## TiTa2MoCo8 (P3m1)
MACE-MPA-0 (machine-learned potential) results
remark: without LO-TO splitting
maximum zone-center phonon frequency (no LO-TO splitting): 324 1/cm

## As1 Cl1 Ga2 (Pmn2_1), +2% biaxial strain in the (001) plane
PET-MAD-S 1.6 (machine-learned potential) results
remark: without LO-TO splitting
maximum zone-center phonon frequency (no LO-TO splitting): 290 1/cm

## Ga2AlAs3 (gallium aluminum arsenide) (Imm2), +3% uniaxial strain along [010]
GFN1-xTB (tight binding) results
remark: without LO-TO splitting
maximum zone-center phonon frequency (no LO-TO splitting): 315 1/cm

## LaLuO3 (P3m1), +1.6% biaxial strain in the (0001) plane, other dimensions held
MACE-MPA-0 (machine-learned potential) results
remark: without LO-TO splitting
maximum zone-center phonon frequency (no LO-TO splitting): 495 1/cm

## zinc metasilicate (ZnSiO3) (C2/m), +3% uniaxial strain along [010], other dimensions held
r2SCAN meta-GGA results
remark: without LO-TO splitting
maximum zone-center phonon frequency (no LO-TO splitting): 908 1/cm

## CdCl2-type nickel(II) chloride, at 1.5 GPa
DFT-LDA results
remark: without LO-TO splitting
maximum zone-center phonon frequency (no LO-TO splitting): 291 1/cm

## La3BiAl2O9 (lanthanum bismuth aluminum oxide) (P4/mmm)
MACE-MPA-0 (machine-learned potential) results
remark: without LO-TO splitting
maximum zone-center phonon frequency (no LO-TO splitting): 802 1/cm

## zinc germanium nitride (ZnGeN2) (R3m)
PET-OMAD-S (machine-learned potential) results
remark: without LO-TO splitting
maximum zone-center phonon frequency (no LO-TO splitting): 761 1/cm
experiment: ZnGeN2 (Pna21): highest zone-centre phonon = 785.9 cm⁻¹ (single crystal, polarized micro-Raman)

## Mo2 Se1 Te3 (P3m1), +2% uniaxial strain along [11-20], other dimensions held
PBE+D3(BJ) results
remark: without LO-TO splitting
maximum zone-center phonon frequency (no LO-TO splitting): 311 1/cm

## ZrOs (Pm-3m)
GGA-PBE results
remark: without LO-TO splitting
maximum zone-center phonon frequency (no LO-TO splitting): 177 1/cm

## Al4 As1 P3 (P-4m2)
SevenNet-l3i5 (machine-learned potential) results
remark: without LO-TO splitting
maximum zone-center phonon frequency (no LO-TO splitting): 425 1/cm

## germania (GeO2) (P6_322)
GGA-PBE results
remark: without LO-TO splitting
maximum zone-center phonon frequency (no LO-TO splitting): 1025 1/cm
experiment: GeO2 (rutile, P42/mnm): highest zone-centre phonon = 870 cm⁻¹ (single crystal, nonpolarized backscattering Raman)

## rock salt lanthanum antimonide
revPBE+D3(BJ)-ATM results
remark: without LO-TO splitting
maximum zone-center phonon frequency (no LO-TO splitting): 129 1/cm

## As1 In2 Sb1 (P-4m2)
PET-OMAD-S (machine-learned potential) results
remark: without LO-TO splitting
maximum zone-center phonon frequency (no LO-TO splitting): 198 1/cm

## beta-GaS (P63/mmc)
PBE+D3(BJ) results
remark: without LO-TO splitting
maximum zone-center phonon frequency (no LO-TO splitting): 359 1/cm
experiment: highest zone-centre phonon = 359 cm⁻¹ (layered hexagonal, Raman spectroscopy)

## BaAl2ZrO6 (P4/mmm)
MACE-MPA-0 (machine-learned potential) results
remark: without LO-TO splitting
maximum zone-center phonon frequency (no LO-TO splitting): 831 1/cm

## Ge1 Si2 Sn1 (P-4m2), -1% uniaxial strain along [001]
MACE-MPA-0 (machine-learned potential) results
remark: without LO-TO splitting
maximum zone-center phonon frequency (no LO-TO splitting): 320 1/cm

## TiO2 (P3221), +1.6% biaxial strain in the (0001) plane
PET-OMAD-S (machine-learned potential) results
remark: without LO-TO splitting
maximum zone-center phonon frequency (no LO-TO splitting): 956 1/cm
experiment: unstrained TiO2 (rutile, P42/mnm): highest zone-centre phonon = 826 cm⁻¹ (single crystal, B2g mode)

## phenacite-type germanium nitride, started as P63/m
GGA-PBE results
remark: without LO-TO splitting
maximum zone-center phonon frequency (no LO-TO splitting): 866 1/cm
experiment: Ge3N4 (Fd-3m): highest zone-centre phonon = 854 cm⁻¹ (polycrystal, Raman)

## indium antimonide (InSb)
WC results
remark: without LO-TO splitting
maximum zone-center phonon frequency (no LO-TO splitting): 179 1/cm
experiment: highest zone-centre phonon = 179.6 cm⁻¹ (zincblende, 300 K, polarized micro-Raman)

## NaHgAs (sodium mercury arsenide) (P4/nmm)
PBE+D3(BJ) results
remark: without LO-TO splitting
maximum zone-center phonon frequency (no LO-TO splitting): 183 1/cm

## C1 Pt1 Si1 Sn1 (R3m), at 8 GPa
r2SCAN+rVV10 results
remark: without LO-TO splitting
maximum zone-center phonon frequency (no LO-TO splitting): 812 1/cm

## In2AlN3 (indium aluminum nitride) (P6_3mc)
GGA-PBE results
remark: without LO-TO splitting
maximum zone-center phonon frequency (no LO-TO splitting): 761 1/cm

## InSe, sheet, -0.5% biaxial strain in its plane
CHGNet 0.3.0 (machine-learned potential) results
remark: without LO-TO splitting
maximum zone-center phonon frequency (no LO-TO splitting): 163 1/cm

## InGaAs2 (P-4m2), on the lattice of InGaSb2
PET-MAD-S 1.6 (machine-learned potential) results
remark: without LO-TO splitting
maximum zone-center phonon frequency (no LO-TO splitting): 190 1/cm

## LiRhAl2 intermetallic (Fm-3m), -1% biaxial strain in the (001) plane
GGA-PBEsol results
remark: without LO-TO splitting
maximum zone-center phonon frequency (no LO-TO splitting): 460 1/cm

## Al2PAs (R3m)
RPBE results
remark: without LO-TO splitting
maximum zone-center phonon frequency (no LO-TO splitting): 402 1/cm

## As1 Ga6 P5 (Cm)
GFN1-xTB (tight binding) results
remark: without LO-TO splitting
maximum zone-center phonon frequency (no LO-TO splitting): 387 1/cm

## Ag5PS4I2 (Amm2), +2% biaxial strain in the (001) plane, other dimensions held
PET-OMat-S (machine-learned potential) results
remark: without LO-TO splitting
maximum zone-center phonon frequency (no LO-TO splitting): 471 1/cm

## hawleyite (cadmium sulphide)
PW91 results
remark: without LO-TO splitting
maximum zone-center phonon frequency (no LO-TO splitting): 234 1/cm
experiment: CdS (F-43m): highest zone-centre phonon = 246 cm⁻¹ (film, 4.1 nm, 100 K, in situ resonant Raman)

## Ge1 S4 Si1 (I-4)
MACE-MPA-0+D3(BJ) (machine-learned potential) results
remark: without LO-TO splitting
maximum zone-center phonon frequency (no LO-TO splitting): 464 1/cm

## 9R lithium metal (R-3m), -1% uniaxial strain along [0001]
PET-MAD-S 1.6 (machine-learned potential) results
remark: without LO-TO splitting
maximum zone-center phonon frequency (no LO-TO splitting): 272 1/cm